Simulation summary

* InAl5N4As2 (R3), +2.4% biaxial strain in the (0001) plane, other dimensions held: vdW-DF3-opt2 strain energy 14.85 meV/atom, average in-plane normal stress (+ tensile, − compressive) 5.940 GPa
* Pd4Ag3 (I4/mmm): PET-OMat-S (machine-learned potential) cell volume per atom 16.3 Å³ per atom
* LaFe2C2 (I4/mmm), +4.5% biaxial (001) strain at constant perpendicular cell length: HSE06 hybrid DFT electronic density of states near the Fermi level (within about 0.2 eV) 0.311 states/eV per atom, strain energy 72.13 meV/atom, average in-plane normal stress (+ tensile, − compressive) 19.43 GPa
* Mg3ZnSe4 (Cmmm): DFT (PBEsol) cell volume per atom 19.8 Å³ per atom
* SrBiSbSnO6 (R3): MACE-MPA-0 (machine-learned potential) (remark: doubtful: the cell and its end members may not have kept one structure) mixing enthalpy with respect to R3 SrBi2SnO6 and R3 SrSb2SnO6 38.26 meV/atom
* CuAuAl2S4 (I-4): HSE06 hybrid DFT mass per unit volume 4.650 g cm⁻³, mean NN distance 2.303 angstrom, lattice parameter a 5.473 angstrom, unit-cell parameter c 10.55 angstrom, mean interatomic distance between copper and its 4 nearest neighbouring atoms 2.353 angstrom, mean interatomic distance between gold and its 4 nearest neighbouring atoms 2.502 angstrom
* V3ZrS5Te3 (P3m1), with the lattice vectors of Hf3ZrS5Te3: BEEF-vdW net magnetization 0.29 Bohr magnetons per atom
* NaGaAs (C2/m), +3.38% shear strain between [001] and [010]: PBEsol+D3 strain energy 0.385 meV/atom, τ_shear 0.154 GPa
* Si2Sn (P4/nmm): SCAN+rVV10 formation energy 0.34 eV atom⁻¹
* BaSr5Mg2Ag4 (I4/mmm): rMS-RPBEl computed band gap E_g 0.00 eV
* MoRu3Ge2 (P4/mmm): DFT-LDA lowest zone-centre optic mode frequency (negative when imaginary) 102.0 cm⁻¹
* KAgCdS2 (P2/c): r²SCAN+D4+SOC computed E_g (direct) 2.799 eV [measured: KAgCdS2 (alloy, P-3m1): band gap = 1.92 eV (diffuse reflectance)]
* PdSn (P6_3/mmc): r2SCAN meta-GGA electron-phonon resistivity at 300 K 12.4 μΩ cm
* ScZnAsO (P4/nmm): DFT (PBEsol) second-order elastic constant C13 44.64 GPa, second-order elastic constant C33 140.6 GPa, second-order elastic constant C44 12.27 GPa, ν (Hill average) 0.339
* MoNi2Al3 (P4/mmm): DFT (PBEsol) electronic density of states near the Fermi level (within about 0.2 eV) 0.480 states/eV per atom, Hill-averaged shear modulus G_H 74.48 GPa, Young's modulus (Voigt–Reuss–Hill average) 196.3 GPa, second-order elastic constant C11 265.2 GPa, second-order elastic constant C12 135.4 GPa, second-order elastic constant C13 150.8 GPa
* IrPtCuGa (F-43m): r2SCAN meta-GGA electronic density of states near the Fermi level (within about 0.2 eV) 0.334 states/eV per atom, mean Fermi velocity ⟨v_F⟩ 6.450 10⁵ m/s, orientationally averaged unscreened plasma frequency 5.749 eV, bulk resistivity × MFP, directional mean 11.93 10⁻¹⁶ Ω m²
* ZrCoZn (Imma): WC computed band gap E_g 0.00 eV
* Al2BP2As (P3m1): HSE06 hybrid DFT computed band gap E_g 1.76 eV
* Rh3NiGa2 (P-3m1), +1.5% [0001]/[11-20] shear strain: r2SCAN meta-GGA (remark: doubtful: two programs disagree under PBEsol) net magnetization 0.30 Bohr magnetons per atom
* SrBi2HfO6 (R3), under 9 GPa: HSE06 hybrid DFT lowest zone-centre optic mode frequency (negative when imaginary) 89.87 cm⁻¹
* BiSAt (P21/m), +4.5% uniaxial strain along [100]: HSE06+D3(BJ) lowest zone-centre optic mode frequency (negative when imaginary) 39.67 cm⁻¹
* Y2BiO2 (I4/mmm), uniaxially strained by +1.5% along [100]: PET-OMat-S (machine-learned potential) strain energy 1.439 meV/atom, σ (uniaxial, tension positive) 1.489 GPa
* Hf3TaO (Pm-3m), uniaxially strained by +1.5% along [110]: r2SCAN meta-GGA mass per unit volume 13.84 g cm⁻³, mean NN distance 2.401 angstrom, minimum first-shell coordination distance d_min of Hf 2.200 angstrom, largest Hf–ligand distance in the first coordination shell 2.235 angstrom, average Poisson strain -0.402 %
* red lead (Pb3O4) (Pbam): r2SCAN meta-GGA (remark: without LO-TO splitting) highest-frequency Γ mode without LO–TO splitting 516 cm⁻¹ [measured: Pb3O4 (minium, P42/mbc): highest zone-centre phonon = 548 cm⁻¹ (powder, 295 K, micro-Raman)]